| crystal | space group | case | method | theoretical Eg [eV] | experimental value |
|---|---|---|---|---|---|
| YRh2Bi2 | Pmmn | (010) surface, 4.7 Å film | DFT (r2SCAN) | 0.00 | - |
| rhombohedral Y₅N | R-3m, #166 | (11-20) face, film 3.5 angstroms in thickness | hybrid DFT (HSE06) | 0.00 | - |
| MoIr3Al2 | P4/mmm | - | DFT (LDA) | 0.00 | - |
| orthorhombic Cd₂HgS₂Te | Imm2, #44 | (010) face, film 12.9 angstroms in thickness | HISS | 1.64 | - |
| trigonal CsCaInBr₆ | P312, #149 | (11-20) face, film 10.8 angstroms in thickness | hybrid DFT (HSE06) | 3.59 | - |
| tetragonal Sc₄FeGa₃ | P4/mmm, #123 | (110) face, film 6.8 angstroms in thickness | hybrid DFT (HSE06) | 0.00 | - |
| monoclinic TiTa₅ | P2₁/m, #11 | (010) face, film 9.2 angstroms in thickness | hybrid DFT (HSE06) | 0.00 | - |
| MnNi₅ | - | (10-10)-oriented film, approximately 7 Å in thickness, {11-20}-oriented with respect to the parent hexagonal axes | hybrid DFT (HSE06) | 0.00 | - |
| triclinic FeSi₄P₄ | P1, #1 | - | HSE12 | 2.04 | band gap = 1.18 eV (powder, diffuse reflectance) |
| Sc₂NiAs | - | (010)-oriented film, thickness ≈ 9 Å, indices referred to the ordered cell | DFT (r2SCAN) | 0.00 | - |
| triclinic InGa₃Al₂P₃Sb₂As | P1, #1 | - | hybrid DFT (HSE06) | 0.79 | - |
| monoclinic In₃Al₂P₅ | Cm, #8 | - | PBE0-1/3 | 3.20 | In3Al2P5 (alloy, P63mc): band gap = 2.23 eV (nanostructure, 300 K, photoluminescence) |